Simulation summary

crystal, symmetry, system, functional, calculated bandgap [eV], measured
Pb₂BiTaO₆, "Pmm2, No. 25", -, HSE06@PBE, 2.33, -
ordered MoSe₁.₅Te₀.₅, "P3m1, No. 156", -, HSE06@PBE, 1.00, "MoSe1.5Te0.5 (alloy, P63/mmc): optical gap 1.42 eV (1 layer, photoluminescence peak)"
ordered In₀.₅Al₀.₅P, "Pmc2₁, No. 26", -, TPSS, 1.61, "In0.5Al0.5P (alloy, F-43m): smallest direct gap 2.69 eV (film, 5 K)"
Al₂CdS₄, "Fd-3m, No. 227", 1.5 GPa, HSE06@PBE, 3.52, "Al2CdS4 (tetragonal, I-4) at ambient pressure: band gap 4.2 eV (approximate)"
In₃GaSb₂P₂, "Cmm2, No. 35", 2 GPa, PBE+D3(BJ), 0.00, -
TiVO₄, "Pmmm, No. 47", (001)-plane biaxial strain: -1%, DFT (PBE), 0.00, -
wurtzite GeC, P63mc, started as wurtzite, HSEsol, 3.18, -
KMgBi, "P4/nmm, No. 129", applied [100]–[001] shear of +2.25%, DFT (PBEsol), 0.46, "unstrained KMgBi (P4/nmm): band gap 0.02 eV (single crystal, 5.2 K, scanning tunnelling spectroscopy)"
barium hydride, "Fm-3m, No. 225", -, GW (G0W0@LDA), 2.86, -
Al₃AsSb₂, "Imm2, No. 44", (001)-plane biaxial strain: +1.6%, DFT (r2SCAN), 1.30, -
ordered Ta₀.₂Nb₀.₈N, "Cm, No. 8", "+3% (001) biaxial strain, out-of-plane dimension fixed", DFT (r2SCAN), 0.00, -
Rb2Te, P63/mmc, -, GW (G0W0@PBE), 2.96, Rb2Te (phase not stated): band gap 3.3 eV